formula & space group & case & expt. & theory & remark & result \\
\hline
NiTe & - & 2D slab, on the lattice of CuTe & - & DFT (LDA) & - & electron work function 4.64 eV \\
Zr2TiVSi8 & P2 & - & - & DFT-PBEsol & - & enthalpy of formation -0.60 eV atom⁻¹ \\
HfSnO4 & R-3m & at 8 GPa & - & DFT-PBEsol & - & mean atomic volume 10.4 Å³ per atom \\
PdNi2 & Immm & no spin & - & DFT-r2SCAN & doubtful & average DOS within approximately ±0.4 eV of the Fermi level 1.987 states/eV per atom \\
La3NbO7 & Cmcm & +2.4% uniaxial strain along [100] & unstrained La3NbO7 (phase not stated): band gap = 3.9 eV (powder) & LDA (VWN) & - & theoretical E_g 2.91 eV \\
CaHoPd2 & Fm-3m & +3% biaxial strain in the (001) plane, other dimensions held & - & DFT-PBE & not the ground state & theoretical E_g 0.00 eV \\
FeSi-type RuSi & P213 & +1.5% biaxial strain in the (001) plane & - & CHGNet 0.3.0 (machine-learned potential) & - & mean atomic volume 13.1 Å³ per atom \\
Ge3C & P-4m2 & -2.4% biaxial strain in the (110) plane & - & DFT-PBEsol & - & average DOS within approximately ±0.2 eV of the Fermi level 0.061 states/eV per atom; mean biaxial stress (tension positive) -5.061 GPa \\
La2ScAlO6 & Fm-3m & - & - & LAK & - & electron effective mass m* 0.62 m_0 \\
Ni3Ag3Sn2 & Pmm2 & - & - & PET-OMat-S (machine-learned potential) & - & frequency of the lowest Γ-point optical mode (negative values denote imaginary frequencies) 42.19 cm⁻¹ \\
InGa3SeS3 & P3m1 & - & - & optB88-vdW & - & enthalpy of formation -0.72 eV atom⁻¹ \\
α-MnTe & P63/mmc & - & ordered moment = 5 μB (NiAs type, for Mn) & DFT-PBE & - & highest spin moment of any atom 3.987 Bohr magnetons; average band velocity magnitude at E_F 2.889 10⁵ m/s \\
Ca2OS & P-4m2 & - & - & rev-vdW-DF2 & - & frequency of the lowest Γ-point optical mode (negative values denote imaginary frequencies) -203.2 cm⁻¹ \\
Pb2SbTaS6 & C2/m & - & - & DFT-PBE & - & ⟨d_NN⟩ (Sb site, 6-fold coordination) 2.729 Å \\
Li4ZrCO6 & C2 & - & - & DFT-PBEsol & - & electron effective mass m* 1.49 m_0 \\
W2MoS4Se2 & - & 2D slab, -1.5% biaxial strain in its plane & - & DFT-PBEsol & - & strain energy 7.570 meV/atom; mean normal membrane stress (tension positive) -2.701 N/m \\
AlAg & R-3m & on the lattice of AlCu & - & DFT-PBE & - & frequency of the lowest Γ-point optical mode (negative values denote imaginary frequencies) 184.9 cm⁻¹ \\
SnGe2Si3N8 & Pm & -1.2% biaxial strain in the (001) plane & - & DFT-PBEsol & - & mean atomic volume 11.7 Å³ per atom \\
SnSi3Ge4 & Pmm2 & - & - & HSEsol & - & theoretical E_g 0.75 eV \\
InGaAl4N6 & P3m1 & - & - & HSE06@PBE & - & theoretical E_g 2.61 eV \\
CuZnO2 & R3m & - & - & DFT-PBEsol & - & enthalpy of formation -0.96 eV atom⁻¹ \\
ScGe2SbSe5 & P3m1 & - & - & DFT-r2SCAN & - & theoretical E_g (direct) 0.788 eV \\
RhCo & P-6m2 & - & - & DFT-PBE & - & mean atomic volume 12.9 Å³ per atom \\
PdHf2 & Fm-3m & - & - & rev-vdW-DF2 & without LO-TO splitting & ω_max(Γ) 150 cm⁻¹ \\
CuMnP & P4/nmm & -1.2% uniaxial strain along [100] & - & WC & - & average DOS within approximately ±0.2 eV of the Fermi level 0.277 states/eV per atom; highest spin moment of any atom 2.985 Bohr magnetons \\
rutile GeO2 & P42/mnm & - & volume = 9.20 Å³/atom (diffraction) & SevenNet-l3i5+D3(BJ) (machine-learned potential) & - & mean atomic volume 9.6 Å³ per atom \\
La2YLuO6 & P3m1 & - & - & DFT-PBEsol & without LO-TO splitting & ω_max(Γ) 545 cm⁻¹ \\
FeNiSbI & P3m1 & - & - & DFT-PBEsol & - & net magnetic moment μ 0.28 μB/atom \\
Ti2Re2S7Se & P3m1 & - & - & PBE+D3(BJ) & doubtful & average DOS within approximately ±0.4 eV of the Fermi level 0.566 states/eV per atom \\
Cd2SSe & P4/mmm & started as P4/mmm & - & DFT-PBEsol & doubtful & average DOS within approximately ±0.2 eV of the Fermi level 0.128 states/eV per atom \\
LaAsO4 & I41/amd & at 4 GPa & - & DFT (LDA) & doubtful & shortest As–X distance (X in the first shell) 1.695 Å; largest As–ligand distance in the first coordination shell 1.695 Å \\
pyrochlore Pb2Ta2O7 & Fd-3m & - & - & AM05 & - & mean atomic volume 13.9 Å³ per atom \\